r²SCAN gives W₃TiS₆Se₂ (No. 166) (remark: doubtful: two programs disagree under PBEsol) an optical reflectance for 589 nm light of 27.06 %, an Im(ñ) at 589 nm of 1.421 and an Im(ñ) at 193 nm of 1.818.

PET-OMat-S (machine-learned potential) gives NiAl₈MoTa₂ (No. 156) an E_form of -0.24 eV atom⁻¹.

DFT-LDA gives LiLa2AuO2S2 (P-4m2) a computed energy band gap of 1.39 eV.

Experiment gives BaZrO3 (Pm-3m) a formation enthalpy of -1779.4 kJ/mol. MACE-MPA-0 (machine-learned potential) gives BaZrO3 (I4/mcm) an E_form of -3.38 eV atom⁻¹.

In experiments on Co2B (I4/mcm), the volume is 8.85 Å³/atom (diffraction). N12 predicts that Co₂B (No. 140) (spins alternating (001) planes) has a cell volume per atom of 8.5 A^3/atom.

WC predicts that Mn₂SeTe (No. 59) (on the lattice of Cd2SeTe) has a magnetization M of 2.44 Bohr magnetons per atom.

r²SCAN gives Sn₂Os₂Pu (No. 139) a magnetization M of 1.12 Bohr magnetons per atom.

GAM gives Ca₂CdPBi (No. 36) a cell volume per atom of 28.7 A^3/atom.

GGA-PBEsol gives Al₂Ni (No. 225) (on the lattice of NiSi2) a lowest optical phonon frequency at Γ (imaginary shown as negative) of 348.4 cm^-1.

GGA-PBEsol gives Si₇GeSn₆ (No. 44) (at 8 GPa) a cell volume per atom of 23.5 A^3/atom.

GGA-PBEsol gives Au₃AgPd₂Cr₂ (No. 69) a magnetization M of 1.03 Bohr magnetons per atom.

In the lab, unstrained V2O5 (Pmmn) shows a smallest direct gap of 2.3 eV (powder, diffuse reflectance). vdW-DF-C09 predicts that beta-V2O5 (P21/m) (+2% biaxial strain in the (001) plane, other dimensions held) has a computed minimum direct band gap of 1.706 eV.